* S2 Zr1 (space group #14), +0.8% biaxial strain in the (010) plane: DFT (PBEsol) theoretical energy band gap 0.55 eV; vs observed: S2 Zr1 (P-3m1): band gap 1.68 eV (n-type)
* anatase TiO2 (space group I41/amd): PBE0 theoretical energy band gap 4.26 eV; vs observed: band gap 3.2 eV (anatase, bulk value)
* rock-salt ScBi: rev-vdW-DF2 theoretical energy band gap 0.00 eV
* Al2 La1 Lu1 O6 (space group #14): DFT (PBEsol) theoretical energy band gap 3.29 eV
* rock-salt RbBr (space group Fm-3m), -1% biaxial strain in the (001) plane: GW (G₀W₀@PBE) theoretical energy band gap 6.78 eV; vs observed: unstrained RbBr (Fm-3m): band gap 7.2 eV
* wurtzite SiGe, -1.2% biaxial strain in the (11-20) plane: LAK theoretical energy band gap 0.80 eV; vs observed: Si0.5Ge0.5 (alloy, amorphous): optical gap 1.43 eV (film, hydrogenated a-Si,Ge:H, about 50 at.% Ge, magnetron sputtered, Tauc plot)
* Br1 I1 K2 (space group #123), +6.75% shear strain between [100] and [001]: GW (G₀W₀@PBE) theoretical energy band gap 5.06 eV
* hexagonal close-packed Al: r2SCAN meta-GGA theoretical energy band gap 0.00 eV; vs observed: Al (Fm-3m): band gap 0 eV (a metal, no gap)
* β-Si3N4 (space group P63/m), at 6 GPa: r2SCAN0 theoretical energy band gap 7.01 eV; vs observed: Si3N4 (amorphous) at ambient pressure: band gap 5.0 eV (stoichiometric)
* HfTiO4 (space group P-3m1): DFT-LDA theoretical energy band gap 2.22 eV; vs observed: HfTiO4 (orthorhombic, Pbcn): optical gap 3.42 eV (film, annealed, indirect allowed transition, XPS Hf:Ti 0.38:0.62, optical absorption)
* Li2TiGeO5 (space group P4/nmm), at 15 GPa: DFT-LDA theoretical energy band gap 3.68 eV
* Cu1 Se1 (space group #186): revTPSS theoretical energy band gap 0.00 eV